Simulation summary

At the DFT (PBE) level, w-BN (P63mc) shows a single-crystal elastic constant C33 of 1007 GPa, a single-crystal elastic constant C44 of 330.8 GPa, an isotropic Poisson ratio (VRH) of 0.117, a theoretical Vickers hardness (H_v, empirical model) of 57.81 GPa, an aggregate compressional wave velocity V_P of 15.98 km/s and a shear sound speed (polycrystalline) of 10.53 km/s. Experiment gives BN (P63mc) a Knoop hardness of 34 GPa (wurtzite (w-BN)), a longitudinal speed of sound of 16000 m/s (wurtzite, orientational average, inelastic X-ray scattering) and a transverse speed of sound of 11450 m/s (wurtzite, orientational average, inelastic X-ray scattering). Experiment gives BN (cubic, F-43m) a Poisson's ratio of 0.12 (polycrystal, 298 K).
At the DFT (PBE) level, antiperovskite Lu3InN (Pm-3m) (remark: without LO-TO splitting) shows a maximum zone-center phonon frequency (no LO-TO splitting) of 420 cm-1.
According to PBE0@PBE, Na₂CdSe₂O₆ (R3̄m) has a computed energy gap of 6.03 eV.
At the rev-vdW-DF2 level, tetragonal TaRu (initially P4/mmm) (remark: doubtful: it includes the strain energy of another functional's geometry) shows an enthalpy of formation of -0.32 eV per atom.
According to DFT (PBEsol), chalcopyrite AgGaS2 (I-42d) (remark: doubtful) has a mean clamped-ion dielectric constant of 7.598 and an orientationally averaged refractive index in the long-wavelength limit of 2.756. Experimentally, AgGaS2 (I-42d) has an electronic permittivity of 5.7 (chalcopyrite) and a refractive index of 2.4 (chalcopyrite).
According to MACE-MPA-0 (machine-learned potential), fluorite-type Al₂Cu (Fm3̄m) (starting from the Fm-3m structure) has an enthalpy of formation of -0.18 eV per atom. Experimentally, Al2Cu (I4/mcm) has a formation enthalpy of -9.75 kcal/mol (298 K).
According to DFT (PBEsol), ScCu2InO4 (P-3m1) (remark: doubtful) has an orientationally averaged effective hole mass (harmonic average) of 1.142 m₀.
At the SevenNet-0 (machine-learned potential) level, chalcopyrite MgSiSb₂ shows a volume per atom of 31.1 Å^3/atom.
According to DFT (PBEsol), WMo₂ (P3̄m1) (+0.5% (0001) biaxial strain) has a density of states N(E) averaged over approximately E_F ± 0.2 eV of 0.566 states/eV per atom, an average band velocity magnitude at E_F of 7.492 10⁵ m/s, an energy difference ΔE with respect to the unstrained lattice of 0.923 meV atom⁻¹ and a mean biaxial stress (tension positive) of 2.229 GPa.
At the AM05 level, SbTe (P6₃/mmc) shows a computed energy gap of 0.00 eV.
At the DFT (PBE) level, SrHg (Pm3̄m) shows a computed energy gap of 0.00 eV.
According to DFT (r2SCAN), Pb₂BiNbO₆ (Amm2) (-3% (010) biaxial strain) has a longest Nb–neighbour distance in the first coordination sphere of 1.900 Å and an ε_⊥ (normal to the (010) plane) of 2.878 %.
At the r²SCAN+D3(BJ) level, TaSn3Se8 (P2/m) (+0.5% biaxial strain in the (010) plane) shows a longest Sn–neighbour distance in the first coordination sphere of 2.779 Å and an ε_⊥ (normal to the (010) plane) of -0.147 %.
According to DFT (r2SCAN), Pt₂Ge₃ (Pnma) (ε_[001] = +0.8%, uniaxial) has a density of states N(E) averaged over approximately E_F ± 0.4 eV of 0.258 states/eV per atom, an energy difference ΔE with respect to the unstrained lattice of 0.595 meV atom⁻¹ and a σ_uniaxial (tensile > 0) of 1.441 GPa.
According to DFT (LDA), lead fluoride (Fm3̄m) has a static dielectric constant κ of 24.3. Measurements on it find a static permittivity of 29.3 (cubic, temperature doubtful, printed as about 20 K).
At the PBE+D3(BJ) level, HfSSe (P3m1) (-1.2% (0001) biaxial strain) shows an orientationally averaged effective hole mass (harmonic average) of 0.275 m₀, an energy difference ΔE with respect to the unstrained lattice of 3.807 meV atom⁻¹ and a mean biaxial stress (tension positive) of -1.944 GPa.
According to DFT (r2SCAN), Pt₇PdGeSi₇ (Pm) (ε_[001] = +1.5%, uniaxial) has a lattice parameter along the a axis of 5.604 Å, a b lattice parameter of 7.180 Å, a unit-cell parameter c of 6.084 Å, a ρ of 11.81 g cm⁻³, a mean nearest-neighbor separation of 2.427 Å and a minimum first-shell coordination distance d_min of Si of 2.407 Å.
At the PET-OMat-S (machine-learned potential) level, 4H-gold shows a volume per atom of 18.0 Å^3/atom. As measured, Au (Fm-3m) has a volume of 16.88 Å³/atom (293 K, diffraction).
At the MS2 level, MnFe₂Pt₉ (P4/mmm) (remark: doubtful: it includes the strain energy of another functional's geometry) shows an enthalpy of formation of -0.29 eV per atom.
According to DFT (PBEsol), K₂AgInCl₆ (Fm3̄m) has a volume per atom of 27.0 Å^3/atom.
At the GW (G₀W₀@PBE) level, LiF₂H (R3̄m) (+1% (0001) biaxial strain) shows a computed energy gap of 12.42 eV.
According to DFT (LDA), SrAl₄ (I4/mmm) (+1.6% equibiaxial strain in (100), other strain components zero) has a density of states N(E) averaged over approximately E_F ± 0.2 eV of 0.269 states/eV per atom, an energy difference ΔE with respect to the unstrained lattice of 4.436 meV atom⁻¹ and a mean biaxial stress (tension positive) of 2.167 GPa.
According to DFT (r2SCAN), CsKGe₂Br₆ (Pm) (ε_[100] = -2%, uniaxial) (remark: doubtful) has an orientationally averaged effective hole mass (harmonic average) of 2.193 m₀.
At the DFT (r2SCAN) level, La₄MgOS₆ (P6₃mc) (ε_[0001] = +2%, uniaxial) shows an orientationally averaged effective hole mass (harmonic average) of 0.823 m₀.